Task: estimate the DFT-r2SCAN result for RaSrB2O5 (P4/nbm).
Answer: net spin moment 0.00 μB per atom

Q: What does DFT-r2SCAN give for CaYMn2Si2 (P4mm)?
A: The net spin moment is 0.00 μB per atom.

Q: What does r2SCAN+U give for 2H-CuFeO2 (P6_3/mmc)?
A: The net spin moment is 0.00 μB per atom.
In the lab, CuFeO2 (delafossite, rhombohedral, R-3m) shows a saturation moment per atom of 1.25 μB (powder, in a saturating field, 8 K, pulsed-field magnetization).

Q: What does DFT-PBE give for KMnSb (P4/nmm)?
A: The net spin moment is 0.00 μB per atom.